Simulation summary

At the r2SCAN meta-GGA level, Al6N2P3As (P3m1) (under 2 GPa) shows an optical reflectivity at a wavelength of 589 nm of 24.41 %, a real part of the complex refractive index at 589 nm of 2.951, a k (589 nm) of 0.074, a real part of the complex refractive index at 193 nm of 2.086 and a k (193 nm) of 2.625.
At the HSE06 hybrid DFT level, InAl5AsSb5 (P3m1) shows a calculated band-gap energy of 1.17 eV.
According to HSE06 hybrid DFT, ilmenite-type ZnSnO3 (R-3) (under 10 GPa) has a calculated smallest direct gap of 3.741 eV and an orientationally averaged effective hole mass (harmonic average) of 2.821 mₑ. When ZnSnO3 (R-3) at ambient pressure is measured, the band gap is 3.7 eV (powder, optical absorption).
At the r2SCAN meta-GGA level, Ti4IrRh3As4 (P-43m) shows a c44 of 78.71 GPa, a Poisson's ratio from the Hill-averaged bulk and shear moduli of 0.338, a polycrystalline longitudinal sound velocity of 5.639 km s⁻¹, a polycrystalline transverse sound velocity of 2.788 km s⁻¹ and a Debye temperature (elastic) of 363.4 K.
At the GGA-PBEsol level, Zr2MnIr2CuAl2 (P-4m2) (P-4m2 atomic arrangement with 100% mixed pairs) shows a mean atomic volume of 15.0 Å³ per atom.
According to HSE06 hybrid DFT, Co4NiPt4Cu (Cm) has a magnetic moment of 1.03 μB/atom.
At the BEEF-vdW level, FeCoAl2 (P4/mmm) (P4/mmm atomic arrangement with 33% mixed pairs) shows a magnetic moment of 0.12 μB/atom.
According to r2SCAN meta-GGA, Rb2SCl4Br2 (I4/mmm) has a c13 of 11.53 GPa, a c33 of 22.08 GPa, a c44 of 10.89 GPa, a Poisson's ratio from the Hill-averaged bulk and shear moduli of 0.262, a polycrystalline longitudinal sound velocity of 2.875 km s⁻¹ and a polycrystalline transverse sound velocity of 1.633 km s⁻¹.
At the SevenNet-l3i5 (machine-learned potential) level, Fe5CoNi4 (Cmmm) shows a softest optical mode frequency at q = 0 (negative if unstable) of 114.1 cm⁻¹.
According to MACE-MPA-0 (machine-learned potential), BaGe7P12 (R-3) (remark: without LO-TO splitting) has an ω_max(Γ) of 363 cm⁻¹.
At the r2SCAN meta-GGA level, MoRu8 (I4/mmm) shows a mean atomic volume of 13.8 Å³ per atom.
According to WC, CuBGeS4 (I-4) has an average electron effective mass of 0.33 mₑ.